When SnO (tin(II) oxide) [P63mc, no. 186] is calculated with DFT-LDA (remark: doubtful: it includes the strain energy of another functional's geometry), the energy relative to the P4/nmm structure is 481.4 meV/atom.
We ran PET-OMAD-S (machine-learned potential) on CdZnTiSe4 [I-4] (+1.5% biaxial strain in the (001) plane) and found that its energy relative to the unstrained cell is 1.825 meV/atom and its mean in-plane stress, positive in tension is 0.755 GPa.
We ran DFT-LDA on Rb3TaNb2O9 [Cm, no. 8] and found that its formation energy is -3.00 eV/atom.
When skutterudite cobalt triantimonide is calculated with DFT (PBE) (remark: without LO-TO splitting), the highest zone-center phonon frequency is 258 cm-1. In experiments on it, the highest zone-centre phonon is 275 cm⁻¹ (skutterudite, infrared-active Fu mode, far-infrared reflection).
We ran rSCAN on Ge4S2SeTe [Pm] (-1% biaxial strain in the (001) plane) and found that its calculated smallest direct gap is 0.812 eV.
When MnAs2O6 [P-31m, no. 162] is calculated with HSE06 hybrid DFT, the calculated band gap is 2.70 eV.
We ran PBE+U on Rb3NaV2O7 [C2221, no. 20] and found that its net magnetic moment is 0.00 μB/atom.
When Sb2Te3 (diantimony tritelluride) [R-3m, no. 166] is calculated with PBE+D3(BJ), the lowest optical phonon at the zone centre (negative if imaginary) is 52.11 cm⁻¹.
When Y3Sc2InN6 [Cm] (+2% biaxial strain in the (001) plane) is calculated with SevenNet-l3i5 (machine-learned potential), the volume is 13.9 Å³/atom.
When hcp Cu [P63/mmc] is calculated with DFT (PBEsol), the volume is 11.4 Å³/atom. When Cu (Fm-3m) is measured, the volume is 11.50 Å³/atom (diffraction).
When HfZrS4 [P2/m, no. 10] (+2% (100) biaxial strain, out-of-plane dimension fixed) is calculated with DFT (PBE) (remark: doubtful), the mean electron effective mass is 0.66 m_e.
When LaY3O6 [R3, no. 146] ((0001)-plane biaxial strain: -1.2%) is calculated with HSE06@PBE, the calculated band gap is 6.05 eV.
We ran optB88-vdW on zinc-blende NbN [F-43m] and found that its volume is 13.7 Å³/atom. Experiment gives NbN (Fm-3m) a volume of 10.52 Å³/atom (diffraction).
When BaSrTa2O6 [Amm2, no. 38] (constrained to the BaSrRu2O6 lattice) is calculated with DFT (PBEsol), the mean distance to the nearest neighbour is 2.123 Å and the mean distance from the Ta site to its 6 nearest neighbours is 2.044 Å.
We ran r2SCAN meta-GGA on AgAuSn2 [P-3m1, no. 164] (constrained to the AgCuSn2 lattice) and found that its density of states within about 0.2 eV of the Fermi level is 0.323 states/eV per atom and its mean Fermi velocity is 11.40 10⁵ m/s.
We ran DFT-LDA on GaAl2BP4 [Cm] (remark: doubtful: it includes the strain energy of another functional's geometry) and found that its formation energy is -0.20 eV/atom.
When Y2GeSiO7 [Cm] (+0.75% uniaxial strain along [001]) is calculated with HSE06@PBE, the calculated band gap is 6.17 eV.
We ran HSE06@PBE on a free-standing 2D crystal of WMoSe3Te and found that its calculated smallest direct gap is 1.730 eV.
We ran DFT (PBEsol) on BaPd2Bi2 [P4/mmm, no. 123] and found that its formation energy is -0.50 eV/atom.
When SnSi2Ge3 [Cm, no. 8] (ordered, space group Cm) is calculated with GFN1-xTB (tight binding), the longitudinal speed of sound in a polycrystal is 5.087 km/s, the transverse speed of sound in a polycrystal is 2.693 km/s and the elastic Debye temperature is 308.7 K.
When Bi2S3 (bismuth sulphide) [R-3m, no. 166] ((0001)-plane biaxial strain: +1.5%) is calculated with rev-vdW-DF2, the energy relative to the unstrained cell is 3.281 meV/atom and the mean in-plane stress, positive in tension is 1.371 GPa.
When Mn3O4 [Fdd2] (-2.4% uniaxial strain along [001]) is calculated with DFT (PBEsol), the longest distance from Mn to its first shell of neighbours is 1.987 Å and the mean transverse strain is 0.957 %.
When In2Ga3P5 [R3m] is calculated with GFN1-xTB (tight binding), the lowest optical phonon at the zone centre (negative if imaginary) is 37.54 cm⁻¹.
We ran DFT (PBE) on TiSi2 [Fm-3m] and found that its formation energy is 0.17 eV/atom. In the lab, TiSi2 (Fddd) shows a formation enthalpy of -42.9 kcal/mol (298 K).
When Ti2HgC2 [P4mm, no. 99] (constrained to the Ti2HgN2 lattice) is calculated with r2SCAN meta-GGA (remark: doubtful), the density of states within about 0.2 eV of the Fermi level is 0.169 states/eV per atom.
We ran DFT (PBEsol) on LuYO3 [P3m1] (-0.5% uniaxial strain along [11-20]) and found that its volume is 12.8 Å³/atom.
We ran DFT (PBEsol) on Ni3Sn2In2 [C2/m] and found that its formation energy is -0.24 eV/atom.
We ran DFT (PBE) on CsRbCl8 [Pc, no. 7] ((100)-plane biaxial strain: +0.75%) and found that its lattice constant a is 9.339 Å, its lattice constant b is 7.630 Å, its density is 2.430 g/cm³, its mean distance to the nearest neighbour is 2.487 Å, its shortest distance from Cs to its first shell of neighbours is 3.496 Å and its strain normal to the (100) plane is -0.948 %.
When a free-standing 2D crystal of InSbSeTe2 is calculated with PBE+D3(BJ) (remark: doubtful), the ionization energy is 4.84 eV.
When CaPbSn2O6 [Pmm2] is calculated with DFT (PBEsol) (remark: doubtful), the hole mass (harmonic mean over directions) is 1.960 m_e.
We ran DFT-LDA on Ti2VS2Se4 [P3m1] (-0.75% uniaxial strain along [1-100]) and found that its density of states within about 0.2 eV of the Fermi level is 0.419 states/eV per atom, its spin polarisation near the Fermi level is 6.92 % and its largest spin moment on one atom is 0.771 μB.
We ran PBE+rVV10L on PdNi3Ge2Si2 [Pm, no. 6] ((100)-plane biaxial strain: +1.6%) and found that its density of states within about 0.2 eV of the Fermi level is 0.317 states/eV per atom and its mean in-plane stress, positive in tension is 3.469 GPa.